Simulation summary

At the HSE level, pyrite-type MgTe2 in Pa-3, cubic shows a calculated electronic band gap of 1.9 eV.

At the LAK level, a (1 1 0)-oriented As1 Ga1 surface (8.0 Å thin film) shows a conduction band minimum below the vacuum level of 3.8 eV. In the lab, it shows an electron affinity of 4.07 eV (single crystal, (110) face, photoelectric threshold minus gap).

At the LDA level, a neutral Pb vacancy defect (VPb) in Ge6 Pb2 Si3 Sn1 in P31m, trigonal (36 atoms/cell) (remark: doubtful) shows a total spin moment ms of the cell of 0.000 μ_B.

At the GGA-PBEsol level, Al5 Ga1 In2 O12 in P1, triclinic shows an electron effective mass of 0.30 m_e.

At the GGA-PBEsol level, ordered ZnS0.8Te0.2 in I-4m2, tetragonal shows a calculated electronic band gap of 0.8 eV.

According to RPBE, C2 Cr1 Ti1 in R-3m, rhombohedral (remark: doubtful: it includes the strain energy of another functional's geometry) has a ΔHf of -0.4 eV per atom.

According to GGA-PBE, a neutral Cu interstitial in wurtzite AlAs in P63mc (36-atom cell, As-rich) has a ΔEf of 1.8 eV.

At the AM05 level, the (110) surface of TiTaRu2 in P4/mmm (4.3 Å film) shows a workfunction of 4.0 eV.

At the HSE level, the (010) surface of InGa3AsPSb2 in Cm (10.5 Å film) shows a calculated electronic band gap of 1.2 eV.

According to r²SCAN, α-PbF2 has a cell volume per atom of 16 Å³ per atom. In the lab, PbF2 (Pnma) shows a volume of 16.01 Å³/atom (diffraction).

At the r²SCAN level, O at the Cl position (OCl) in Ba2 Br1 Cl1 F2 in P4mm, tetragonal (1/4 substitution) shows a total spin moment ms of the cell of 1 μ_B and a highest spin magnetic moment among all atomic sites of 0.754 μ_B.

According to PET-OMat-S (machine-learned potential), As2 Cd1 Si1 in R3m, rhombohedral has a ΔHf of 0.0 eV per atom. When As2 Cd1 Si1 (I-42d) is measured, the formation enthalpy is -74.5 kJ/mol.

At the LDA level, a (1 1 0)-oriented B1 C2 Sc2 surface in I4/mmm, tetragonal (9.4 Å thin film) (remark: doubtful: it includes the strain energy of another functional's geometry) shows a γ_surf of 1.5 J/m².

According to GGA-PBE, Zn at the Si position (ZnSi) (next to 2 Si, 4 Ti and 3 Zr) in ordered Zr0.5Ti0.5Si in P2_1/m, monoclinic (+1% biaxial strain in the (100) plane (indexed on the ordered cell), 12.5% Zn doping) has an a-axis lattice constant of 5.193 Å, a unit-cell parameter b of 3.761 Å, a unit-cell edge length c of 6.879 Å, an average distance from the impurity site to the 9 nearest atoms of 2.717 Å and a relative change in volume per atom of 0.724 %.

According to GGA-PBEsol, a neutral P vacancy (next to 3 Al and 1 Ga) in InGa2AlP4 in R3m (32-atom cell, from the pure elements) (remark: doubtful) has a ΔEf of 3.7 eV.

According to LDA, a (0 0 1)-oriented N1 Ti1 surface (10.5 Å thin film) has a DOS within ~0.2 eV of EF of 0.396 states/eV per atom.